Simulation summary

CdSnGe2O7 in C2, -2.4% biaxial strain in the (001) plane; r²SCAN+rVV10; volume 12.5 Å³/atom
orthorhombic Hf3PbC2Ge2 in Cmm2; PET-MAD-S 1.6 (machine-learned potential); volume 21.4 Å³/atom
PbMgSSe in P3m1, at 2 GPa; PET-OMAD-S (machine-learned potential); volume 28.5 Å³/atom
rutile (TiO2), +1% uniaxial strain along [100]; revPBE; volume 10.9 Å³/atom; vs lab value: unstrained TiO2 (P42/mnm): volume = 10.40 Å³/atom (diffraction)
monoclinic Al2Mg3N4 in C2/c, -0.75% biaxial strain in the (010) plane; PBEsol; volume 10.7 Å³/atom
Ga3As2Sb in Cm, +0.8% uniaxial strain along [001]; PET-OMat-S (machine-learned potential); volume 26.0 Å³/atom
trigonal MoWN2 in P3m1, P3m1 order with 6% unlike pairs; rev-vdW-DF2; volume 10.1 Å³/atom
hexagonal FeCrB4 in P-6m2, -1% uniaxial strain along [1-100]; PET-OMat-S (machine-learned potential); volume 7.8 Å³/atom
CsSnBr2I in Amm2, -2% uniaxial strain along [001]; PBEsol; volume 40.6 Å³/atom
Ga3AlN4 in P3m1, -0.75% uniaxial strain along [0001]; PBE; volume 11.4 Å³/atom
SiO2 in C2; PBEsol; volume 14.5 Å³/atom; vs lab value: SiO2 (P3221): volume = 12.58 Å³/atom (298 K, diffraction)
trigonal Zn2MgO3 in P3m1, -1.5% biaxial strain in the (10-10) plane; PET-OMat-S+D3(BJ) (machine-learned potential); volume 11.9 Å³/atom